With r²SCAN+rVV10, we obtain for Se₂S (C2, monoclinic) a calculated smallest direct gap of 1.690 eV.

With rev-vdW-DF2, we obtain for InGaN2 (R3m) (remark: doubtful: the gap is so narrow that the bands may be crossed or inverted) a calculated smallest direct gap of 0.111 eV. Experimentally, In0.5Ga0.5N (alloy, wurtzite, P63mc) has a band gap of 1.75 eV (film, 295 K, optical absorption).